{"formula": "KCdP", "sg": "P-6m2", "xc": "r²SCAN", "energy of formation [eV/atom]": -0.45}
{"formula": "Al2Co3Ti", "sg": "P4/mmm", "xc": "PET-OMat-S (machine-learned potential)", "energy of formation [eV/atom]": -0.56}
{"formula": "InCd2AgO4", "sg": "I-42m", "xc": "GGA-PBEsol", "energy of formation [eV/atom]": -0.92}
{"formula": "Al6AgCuNi4", "sg": "C2/m", "xc": "r²SCAN+rVV10", "volume [Å³/atom]": 12.5}
{"formula": "PbScMg2", "sg": "P4/mmm", "case": "constrained to the Mg2ScSn lattice", "xc": "rVV10", "density of states within about 0.2 eV of the Fermi level [states/eV per atom]": 0.403, "mean Fermi velocity [10⁵ m/s]": 6.104}
{"formula": "InAg4Sr", "sg": "F-43m", "xc": "PET-OMat-S (machine-learned potential)", "lowest optical phonon at the zone centre (negative if imaginary) [cm⁻¹]": 43.06}
{"formula": "Al2B5N6P", "sg": "R3m", "xc": "LDA", "density of states within about 0.4 eV of the Fermi level [states/eV per atom]": 0.037}
{"formula": "ZnBa3N2O", "sg": "P4/mmm", "xc": "r²SCAN", "volume [Å³/atom]": 22.1}
{"formula": "27R-SiC", "case": "[0001] axis strained uniaxially by +2%", "observed": "unstrained SiC (hexagonal (listed as wurtzite), P63mc): static permittivity = 10.32", "xc": "r²SCAN", "static permittivity": 10.0}
{"formula": "Cr3Si-type SnMo3", "xc": "r²SCAN-L", "density of states within about 0.2 eV of the Fermi level [states/eV per atom]": 0.596}
{"formula": "PbS", "sg": "P2_1/m", "case": "under an applied pressure of 1.5 GPa", "observed": "PbS (rock salt, Fm-3m) at ambient pressure: static permittivity = 170 (300 K)", "xc": "r²SCAN", "remark": "doubtful", "static permittivity": 32.5}
{"formula": "Pt2TiS6", "sg": "C2/m", "xc": "r²SCAN+D3(BJ)", "lowest optical phonon at the zone centre (negative if imaginary) [cm⁻¹]": -130.5}
{"formula": "NbTiAs", "sg": "P4/nmm", "case": "constrained to the ScNbAs lattice", "xc": "HSE", "density of states within about 0.2 eV of the Fermi level [states/eV per atom]": 0.504}
{"formula": "NiCu2Mo", "sg": "P4/mmm", "xc": "PBEsol+SOC", "density of states within about 0.2 eV of the Fermi level [states/eV per atom]": 1.495}
{"formula": "In3P2As", "sg": "Pmn2_1", "xc": "PET-OMAD-S (machine-learned potential)", "shear modulus (Hill average) [GPa]": 29.48, "Young's modulus (Hill average) [GPa]": 76.23, "Poisson's ratio (Hill average)": 0.293, "Vickers hardness (empirical estimate) [GPa]": 4.452, "longitudinal speed of sound in a polycrystal [km/s]": 4.457, "transverse speed of sound in a polycrystal [km/s]": 2.413}
{"formula": "ZnCo2V", "sg": "P4/mmm", "case": "+3% shear, axes [110] and [001]", "xc": "WC", "theoretical band gap [eV]": 0.00}
{"formula": "Ag2Ba2SeTeBr2", "sg": "P4mm", "xc": "GGA-PBEsol", "theoretical smallest direct gap [eV]": 0.986}
{"formula": "ScPt2Ga", "sg": "P4/mmm", "xc": "HSE12", "remark": "without LO-TO splitting", "top optical phonon [cm-1]": 311}
{"formula": "Ag3NbSe3Te", "sg": "R3m", "xc": "MGGAC", "theoretical smallest direct gap [eV]": 1.941}
{"formula": "Sn4CuZn3Sc4", "sg": "Imm2", "xc": "HSE", "volume [Å³/atom]": 19.7}
{"formula": "Pt2Mo-type MoNi2", "sg": "Immm", "case": "-3% biaxial strain in the (001) plane", "xc": "r²SCAN", "volume [Å³/atom]": 11.6}
{"formula": "TiMo2Si3", "sg": "Amm2", "case": "[010] axis strained uniaxially by -1.5%", "xc": "MACE-MPA-0 (machine-learned potential)", "volume [Å³/atom]": 14.0}
{"formula": "Fr2GeCl4", "sg": "I4/mmm", "xc": "MS0", "theoretical smallest direct gap [eV]": 1.883}
{"formula": "InScLu", "sg": "P4/nmm", "xc": "GGA-PBEsol", "phonon-limited resistivity at 300 K [μΩ cm]": 117.8}
{"formula": "Hg3STe2", "sg": "Imm2", "xc": "GGA-PBEsol", "bulk modulus [GPa]": 47}
{"formula": "O", "sg": "P42/mnm", "xc": "rVV10", "theoretical band gap [eV]": 0.92}
{"formula": "beta-Al2TiO5", "sg": "Cmcm", "case": "-2.4% uniaxial strain along [010]", "xc": "GGA-PBEsol", "energy relative to the unstrained cell [meV/atom]": 5.130, "uniaxial stress, positive in tension [GPa]": -6.723}
{"formula": "TlSbF4", "sg": "C2", "case": "+2% biaxial strain in the (001) plane, other dimensions held", "xc": "HSE", "theoretical band gap [eV]": 5.47}
{"formula": "chalcopyrite GaCuSe2", "case": "under biaxial strain of -0.5% in the (100) plane", "observed": "unstrained GaCuSe2 (I-42d): volume = 21.76 Å³/atom (293 K, diffraction)", "xc": "GGA-PBEsol", "volume [Å³/atom]": 21.4}
{"formula": "Cs2PbMnBr6", "sg": "P-3m1", "xc": "r²SCAN", "mean electron mass [m_e]": 1.22}
{"formula": "AuAg", "sg": "P-3m1", "xc": "r²SCAN", "resistivity times mean free path, ρλ (in the basal plane) [10⁻¹⁶ Ω m²]": 8.012, "resistivity times mean free path, ρλ (along c) [10⁻¹⁶ Ω m²]": 12.21}
{"formula": "ZnZr2Ag2", "sg": "I4/mmm", "xc": "PET-MAD-S 1.6 (machine-learned potential)", "bulk modulus [GPa]": 97}